First-principles data

crystal, space group, system, theory, remark, result, experimental value
tetragonal IrWO6, P4/mmm, -, PBEsol, -, volume 13.5 Å³ per atom, -
monoclinic CuYSe2, P21/c, biaxially strained by -3% in the (100) plane, PET-OMat-S+D3(BJ) (machine-learned potential), -, "energy relative to the unstrained cell 16.64 meV/atom; mean in-plane stress, positive in tension -4.539 GPa", -
Ta2VN3, P-6, -0.75% biaxial strain in the (0001) plane, PET-OMat-S (machine-learned potential), -, "energy relative to the unstrained cell 2.159 meV/atom; mean in-plane stress, positive in tension -4.439 GPa", -
cubic molybdenum, Im-3m, -, LAK, -, bulk modulus 245 GPa, bulk modulus 272 GPa
monoclinic Sn2Cu3Ni3, Pm, +1.5% [010]/[001] shear strain, PET-OMAD-S (machine-learned potential), -, energy relative to the unstrained cell 0.515 meV/atom; shear stress 0.839 GPa, -
orthorhombic perovskite lanthanum scandium oxide, -, -, r²SCAN, -, theoretical band gap 4.50 eV, band gap 6.0 eV (onset of optical conductivity)
tetragonal Ti2SrCaO6, P4/mmm, -, r²SCAN, -, theoretical band gap 2.30 eV, -
tetragonal LuCaBaAsO6, P42/mmc, biaxially strained by -1% in the (001) plane, PET-OMat-S (machine-learned potential), -, "energy relative to the unstrained cell 2.642 meV/atom; mean in-plane stress, positive in tension -3.299 GPa", -
trigonal BiCuSbCl, P3m1, at 0.5 gigapascals, PBE+D3(BJ), doubtful, hole mass (harmonic mean over directions) 0.191 m_e, -
Y2Zr2O7, Fd-3m, -, PBEsol, doubtful, hole mass (harmonic mean over directions) 1.211 m_e, -
MgAl2HfO6, R32, -, PBEsol, -, hole mass (harmonic mean over directions) 0.801 m_e, -
tetragonal AuNaSe, P4/nmm, -, r2SCAN+rVV10, -, volume 20.9 Å³ per atom, -
trigonal CuAgCl2, P3m1, biaxially strained by +3.6% in the (0001) plane, GW (G0W0@PBE), -, theoretical band gap 1.23 eV, -
Ge3Si7, Imm2, -, PET-MAD-S 1.6 (machine-learned potential), -, volume 20.9 Å³ per atom, -
orthorhombic AlInPAs, Pmm2, -, PBEsol, without LO-TO splitting, highest zone-center phonon 399 cm⁻¹, -
monoclinic Ni3CoSi4, Pm, biaxially strained by +3% in the (100) plane, r²SCAN, -, density of states within about 0.2 eV of the Fermi level 0.280 states/eV per atom, -
tetragonal disodium acetylide, I41/acd, -, HSE06@PBE, -, theoretical smallest direct gap 4.719 eV, -
cubic Bi2Sn3, Pn-3m, -, PBE, doubtful, density of states within about 0.2 eV of the Fermi level 0.358 states/eV per atom, -
orthorhombic Rb2KCs3Cl3Br3, Cmm2, biaxially strained by +1.2% in the (010) plane, PET-OMat-S (machine-learned potential), -, "energy relative to the unstrained cell 0.768 meV/atom; mean in-plane stress, positive in tension 0.270 GPa", -
monoclinic LuLaF6, P2/m, -, PBE, doubtful, lowest optical phonon at the zone centre (negative if imaginary) -91.66 cm⁻¹, -
anatase HfO2, I41/amd, -, MACE-MPA-0 (machine-learned potential), without LO-TO splitting, highest zone-center phonon 568 cm⁻¹, "HfO2 (monoclinic, P21/c): highest zone-centre phonon 774 cm⁻¹ (highest Raman-active mode, Raman spectroscopy)"
monoclinic ZrHf2S2Se4, Cm, -, PET-MAD-S 1.6+D3(BJ) (machine-learned potential), -, bulk modulus 34 GPa, -
AlB3N2P2, P3m1, -, PBE+D3(BJ), -, density of states within about 0.2 eV of the Fermi level 0.228 states/eV per atom, -
monoclinic Fe4CaO7, C2/c, -, PBE+U, -, largest spin moment on one atom 4.210 μB, -
MoSi2-type Au2Al, I4/mmm, -, PBEsol+D3(BJ), -, theoretical band gap 0.00 eV, "Au2Al (phase not stated): band gap 0 eV (metallic, no gap)"
trigonal GeSiO4, P321, biaxially strained by +1% in the (0001) plane, r²SCAN, -, "energy relative to the unstrained cell 0.535 meV/atom; mean in-plane stress, positive in tension 0.665 GPa", -
orthorhombic SnVS4, Cmmm, -, rSCAN, -, density of states within about 0.2 eV of the Fermi level 0.290 states/eV per atom; spin polarisation near the Fermi level 69.21 %; largest spin moment on one atom 1.324 μB, -
monoclinic GaInSc2Cd2O8, C2/m, biaxially strained by -3% in the (010) plane, SCAN, -, electron effective mass 0.27 electron masses, -
Pb3ZrHf2O9, P4/mmm, at 5 GPa, LDA, -, volume 13.3 Å³ per atom, -
Ni, Fd-3m, at 4.5 GPa, PBEsol, -, density 9.137 g/cm³; mean distance to the nearest neighbour 2.374 Å; shortest distance from Ni to another atom 2.245 Å, "Ni (fcc, Fm-3m) at ambient pressure: density 8.9 g/cm³ (298 K)"
monoclinic Cu7AuO4, P2/m, -, MACE-MPA-0+D3(BJ) (machine-learned potential), doubtful: it relaxed to a cell whose proportions differ from the given one's by over 8%, formation energy -0.35 eV per atom, -
cubic CuZn2, Fd-3m, -, LDA, -, density of states within about 0.2 eV of the Fermi level 0.219 states/eV per atom, -